DFT results

As measured, Au (Fm-3m) has a bulk modulus of 167 GPa (fcc, commercial purity). According to EAM (force field), Au has a bulk modulus of 167 GPa. At the PBE level, ordered Cd0.5Zn0.5S0.75Te0.25 (space group P3m1, #156) shows a bulk modulus of 51 GPa. According to SevenNet-l3i5 (machine-learned potential), Pb2SnZrO6 (space group P4/mmm, #123) has a bulk modulus of 150 GPa. According to MACE-MPA-0 (machine-learned potential), RuFeNiAl (space group F-43m, #216) has a bulk modulus of 197 GPa. According to SevenNet-0 (machine-learned potential), In3ScO6 (space group R-3) (R-3 order with 50% unlike pairs) has a bulk modulus of 156 GPa. According to PBE, GaAlSb2 (space group P-4m2) has a bulk modulus of 47 GPa. At the Stillinger-Weber (force field) level, ordered Hg0.5Cd0.5Se0.5Te0.5 (space group P3m1, #156) shows a bulk modulus of 47 GPa. At the r2SCAN level, cubic Ca2Si shows a bulk modulus of 39 GPa. As measured, TiO2 (rutile, P42/mnm) has a bulk modulus of 215.5 GPa (adiabatic, ultrasonic). At the GFN1-xTB (tight binding) level, TiO2 (space group P3_221, #154) shows a bulk modulus of 59 GPa. At the SevenNet-0 (machine-learned potential) level, Ba2LiGaO4 (space group P4/mmm, #123) shows a bulk modulus of 75 GPa. At the r2SCAN level, Al2NP (space group Ima2, #46) shows a bulk modulus of 121 GPa. As measured, AlAs (zincblende, F-43m) has a bulk modulus of 77 GPa. According to GFN1-xTB (tight binding), B1 AlAs has a bulk modulus of 90 GPa. At the PBE level, L12-ordered PtFe3 shows a bulk modulus of 170 GPa. At the AM05 level, VTaC2 (space group P4/mmm, #123) shows a bulk modulus of 331 GPa. According to MACE-MPA-0 (machine-learned potential), MnFeCo3Ni3 (space group P4mm, #99) has a bulk modulus of 167 GPa. Experiment gives unstrained PbS (Fm-3m) a bulk modulus of 52.9 GPa. At the PBEsol level, PbS (space group Fm-3m, #225) (lattice fixed to that of PbSe) shows a bulk modulus of 38 GPa.